{"compound": "anti-CdI2-type silver oxide", "measured": "Ag2O (Pn-3m): volume 17.98 Å³/atom (diffraction)", "method": "r2SCAN", "cell volume per atom [Å³ per atom]": 14.2}